Calculated properties

Crystal	Symmetry	Case	Functional	Remark	Volume [Å³/atom]	experimental value
orthorhombic Lu2O3	No. 63	-3% biaxial strain parallel to (010)	PBEsol	-	12.0	unstrained Lu2O3 (I213): volume 13.94 Å³/atom (diffraction)
anatase TiO2	No. 141	-	HSE06	-	11.3	volume 11.37 Å³/atom (298 K, diffraction)
Sr3Cd2SnGe	C2/m	-	PBEsol	doubtful: it relaxed to a cell whose proportions differ from the given one's by over 8%	31.1	-
rhombohedral VS2H	No. 160	[1-100] axis strained uniaxially by +1%	r²SCAN+D3(BJ)	-	13.1	-
monoclinic Pb3HfTi2O9	No. 6	-	r2SCAN	-	13.2	-
tetragonal Rh5TlAl4	No. 123	-	PBEsol	-	14.0	-
orthorhombic Pt4PdNi	No. 65	-	PBEsol	-	14.5	-
monoclinic MgIn2Se2Te2	No. 5	-	r2SCAN	-	32.6	-
1T-HfS2	-	[0001] axis strained uniaxially by -2%	HSE06+D3	-	22.3	-
orthorhombic Ag7In	No. 69	-	r2SCAN	-	17.8	-
SnHg3S4	Amm2	-	SevenNet-0 (machine-learned potential)	-	28.6	-
ZrSe3	P21/m	-0.8% uniaxial strain along [001]	rev-vdW-DF2	-	23.7	unstrained ZrSe3 (P21/m): volume 23.74 Å³/atom (diffraction)